Simulation summary

With CHGNet 0.3.0 (machine-learned potential), we obtain for Na$_{2}$NiTiO$_{4}$ [P2/m, monoclinic] (+1.5% biaxial strain in the (100) plane) a volume of 11.0 Å³ per atom. Calculations on W$_{2}$S$_{3}$Se [P-6m2, hexagonal] with PBE+D3(BJ) yield an energy of formation of -0.84 eV per atom. Calculations on Mg$_{2}$SnCdO$_{4}$ [I4mm, tetragonal] with DFT (PBEsol) yield a volume of 12.7 Å³ per atom. With DFT (PBEsol), we obtain for Hf$_{5}$Zr$_{3}$N$_{8}$ [Cm, monoclinic] a shortest distance from Zr to its first shell of neighbours of 2.267 Å and a longest distance from Zr to its first shell of neighbours of 2.300 Å. Calculations on C [Fmmm, orthorhombic] with GFN1-xTB (tight binding) yield a volume of 8.5 Å³ per atom. Experiment gives it a volume of 8.74 Å³/atom (diffraction). With PET-OMAD-S (machine-learned potential), we obtain for Sc$_{7}$InN$_{8}$ [Cmmm, orthorhombic] an energy of formation of -1.80 eV per atom. With DFT (r2SCAN), we obtain for Y$_{2}$TaNbO$_{8}$ [C2, monoclinic] (-1.5% uniaxial strain along [010]) a lattice constant a of 7.049 Å, a lattice constant b of 10.82 Å, a lattice constant c of 5.093 Å, a density of 6.579 g/cm³, a mean distance to the nearest neighbour of 1.960 Å and a shortest distance from Ta to its first shell of neighbours of 1.869 Å. Calculations on cubic WO$_{3}$ (-2% biaxial strain in the (001) plane) with PET-OMAD-S (machine-learned potential) yield a volume of 13.3 Å³ per atom. Measurements on unstrained WO3 (P21/c) find a volume of 13.24 Å³/atom (diffraction). Calculations on L21 MnNi$_{2}$Si with SCAN yield a theoretical band gap of 0.00 eV. Calculations on InGa$_{2}$AlAs$_{4}$ [Pm, monoclinic] with DFT (PBEsol) yield a hole mass (harmonic mean over directions) of 0.084 m_e. Calculations on Cs$_{2}$BaSnBr$_{2}$Cl$_{4}$ [I4/mmm, tetragonal] with PET-MAD-S 1.6 (machine-learned potential) yield an energy of formation of -2.05 eV per atom. With DFT (PBE), we obtain for Hf$_{2}$GeSn [R3m, rhombohedral] a density of states within about 0.2 eV of the Fermi level of 0.609 states/eV per atom and a mean Fermi velocity of 2.728 10⁵ m/s. Calculations on LaThW$_{2}$B$_{8}$ [Amm2, orthorhombic] (-0.75% biaxial strain in the (001) plane) with DFT (PBEsol) yield a theoretical band gap of 0.00 eV. Calculations on Sc$_{4}$Se$_{3}$Te$_{3}$ [Cm, monoclinic] with DFT (LDA) (remark: doubtful: it includes the strain energy of another functional's geometry) yield an energy of formation of -1.33 eV per atom. With DFT (PBEsol), we obtain for CoPd$_{3}$GeSi$_{3}$ [Pm, monoclinic] a density of states within about 0.2 eV of the Fermi level of 0.300 states/eV per atom. Calculations on KTiOSe [Pmm2, orthorhombic] with vdW-DF2 (remark: doubtful: it includes the strain energy of another functional's geometry) yield an energy of formation of -1.85 eV per atom. Calculations on HgMg$_{2}$SeTe$_{2}$ [P3m1, trigonal] with SevenNet-l3i5 (machine-learned potential) yield a volume of 32.8 Å³ per atom. Calculations on Eu$_{2}$Y$_{6}$Ir$_{5}$C$_{12}$ [C2/m, monoclinic] with PBE+U yield a net moment of 0.56 μB per atom. With DFT (PBEsol), we obtain for Fe$_{3}$NiB$_{4}$ [Pmn2$_{1}$, orthorhombic] (+0.75% biaxial strain in the (100) plane) a longest distance from B to its first shell of neighbours of 1.794 Å and a strain normal to the (100) plane of -0.747 %. With PET-MAD-S 1.6 (machine-learned potential), we obtain for Pd2Au [Immm] a volume of 15.9 Å³ per atom. With DFT (PBEsol), we obtain for carobbiite (KF) (-2% uniaxial strain along [001]) a lowest optical phonon at the zone centre (negative if imaginary) of 175.7 cm⁻¹, a mean electronic relative permittivity of 2.028, a long-wavelength refractive index (mean over directions) of 1.424 and a birefringence (extraordinary less ordinary index) of 0.000. As measured, unstrained KF (Fm-3m) has an electronic permittivity of 1.85 and a refractive index of 1.36 (298 K, visible light). With DFT (PBEsol), we obtain for Ga$_{4}$SbAs$_{3}$ [P-43m, cubic] a density of 5.372 g/cm³, a mean distance to the nearest neighbour of 2.491 Å, a lattice constant a of 5.782 Å and a mean distance from the Ga site to its 4 nearest neighbours of 2.505 Å. Calculations on YInN$_{2}$ [P4/nmm, tetragonal] (on the lattice of ScInN2) with DFT (PBE) yield a theoretical band gap of 0.54 eV. Calculations on a free-standing 2D crystal of Mn$_{4}$Se$_{3}$Te (+0.75% uniaxial strain along a shortest lattice vector) with DFT (PBEsol) (remark: doubtful) yield a work function of 4.18 eV. With MACE-MPA-0 (machine-learned potential), we obtain for PtTi$_{3}$Si$_{4}$ [Amm2, orthorhombic] an energy of formation of -0.56 eV per atom. With PBEsol+D3(BJ), we obtain for Cd3ZnSe4 [P-43m] a Poisson's ratio (Hill average) of 0.371, a longitudinal speed of sound in a polycrystal of 3.780 km/s, a transverse speed of sound in a polycrystal of 1.710 km/s and an elastic Debye temperature of 194.2 K. Calculations on L10 FePd [P4/mmm] with DFT (PBEsol) yield a volume of 13.3 Å³ per atom. Calculations on cubic MoC with DFT (PBE) yield a density of states within about 0.2 eV of the Fermi level of 0.657 states/eV per atom and a mean Fermi velocity of 5.663 10⁵ m/s. Calculations on In2AlP2As [P3m1] with optB88-vdW yield a mean electron mass of 0.05 electron masses. Calculations on a sheet of MoSSe (+2% biaxial strain in its plane) with vdW-DF-cx (remark: doubtful) yield an ionization potential of 5.26 eV. With DFT (PBEsol), we obtain for a free-standing 2D crystal of MgCl$_{2}$ a theoretical band gap of 6.05 eV. Calculations on Hf$_{2}$SnSiO$_{8}$ [I-4m2, tetragonal] (+3% biaxial strain in the (100) plane) with r²SCAN+D3(BJ)-ATM yield a volume of 12.3 Å³ per atom.